YAM (Y4Al2O9): theory against experiment

Density: calculated: PBE0 4.53 g/cm³; r²SCAN+rVV10 4.55 g/cm³; HSEsol 4.63 g/cm³; r²SCAN 4.51 g/cm³; GGA-PBEsol 4.566 g/cm³; r²SCAN0 4.57 g/cm³; HSE06 4.53 g/cm³ | lab: 4.497 g/cm³ (ceramic, 99.5% dense, spark plasma sintered at 1800 C, Archimedes)
Volume: calculated: r²SCAN 13.58 Å³/atom; LDA 12.99 Å³/atom; PBE0 13.53 Å³/atom; HSEsol 13.25 Å³/atom; HSE06 13.54 Å³/atom; r²SCAN0 13.41 Å³/atom; r²SCAN+rVV10 13.48 Å³/atom; MACE-MPA-0+D3(BJ) (machine-learned potential) 13.73 Å³/atom; GGA-PBEsol 13.42 Å³/atom | lab: 13.60 Å³/atom (293 K, diffraction)